Computed values

formula & space group & case & lab value & functional & remark & result \\
\hline
MgZn4O5 & #82 & ε_biax = +2% in the (001) plane, all other strains zero & - & DFT-PBEsol & - & hole effective mass (harmonic mean over directions) 0.524 m_e; E(ε) − E(0) 7.820 meV per atom; mean biaxial stress (tension positive) 5.384 GPa \\
Cd2ZnSSe2 & #8 & ε_biax = +2% in the (100) plane & - & DFT-PBEsol & - & volume per atom 25 Å³ per atom \\
Ca3O2Se & #139 & - & - & vdW-DF-cx & - & volume per atom 18 Å³ per atom \\
AgGa4 & #187 & - & - & DFT-PBEsol & - & E_f 0.0 eV per atom \\
YHfNbAl & #25 & - & - & DFT-PBEsol & - & average DOS within approximately ±0.2 eV of the Fermi level 1.235 states/eV per atom; Fermi-surface average of vF 2.692 10⁵ m/s \\
Al8C3Si3 & #12 & - & - & PBE+D3 & - & average DOS within approximately ±0.4 eV of the Fermi level 0.249 states/eV per atom \\
Ag2Bi2Se3S & #44 & using the Na2Bi2Se3S cell parameters & - & DFT (LDA) & - & mean NN distance 2.810 Å; mean Ag-site bond distance (CN = 6) 2.901 Å \\
2H-SiC & #186 & ε_biax = +1.6% in the (10-10) plane & unstrained SiC (2H wurtzite, P63mc): a = 3.079, c = 5.053 Å (single crystal, X-ray diffraction), density 3.2 g/cm³ (single crystal, X-ray density, X-ray diffraction) & DFT-PBEsol & - & unit-cell parameter c 5.138 Å; D_calc 3.119 g/cc; mean NN distance 1.893 Å; minimum first-shell distance around Si 1.893 Å; d_max from Si to its first coordination shell 1.926 Å; lattice strain perpendicular to the (10-10) planes -0.520 % \\
NaCoO2 & #12 & - & - & MACE-MPA-0 (machine-learned potential) & doubtful: it relaxed to a cell whose proportions differ from the given one's by over 8% & volume per atom 10 Å³ per atom \\
MgTiO3 & #99 & - & MgTiO3 (R-3): band gap 3.7 eV (298 K) & DFT-PBE & - & calculated energy band gap 3.0 eV \\
Hf4BNS2 & #164 & - & - & DFT-PBEsol & doubtful: the result may have an error that comes from the set-up or the analysis & d_avg (Hf site to first-shell neighbours) 2.407 Å \\
La2GaAlO6 & #148 & - & - & DFT-PBEsol & - & electron effective mass m* 1.48 m_e \\
CaTb2FeO5 & #140 & - & - & PBE+U & - & volume per atom 13 Å³ per atom \\
marcasite-type RuSb2 & Pnnm & - & a = 5.951, b = 6.674, c = 3.179 Å (diffraction, on the paper's own axes), density 9.063 g/cm³ (loellingite, 298 K) & DFT-PBEsol & - & a-axis lattice constant 5.956 Å; b-axis length 6.660 Å; unit-cell parameter c 3.176 Å; D_calc 9.084 g/cc; mean NN distance 2.615 Å; minimum first-shell distance around Ru 2.615 Å \\
SnSi7 & P3m1 & +2% biaxial strain in the (0001) plane & - & PET-MAD-S 1.6 (machine-learned potential) & - & volume per atom 23 Å³ per atom \\
GeOSe & P213 & - & - & SevenNet-l3i5 (machine-learned potential) & - & softest optical mode frequency at q = 0 (negative if unstable) -91.98 cm⁻¹ \\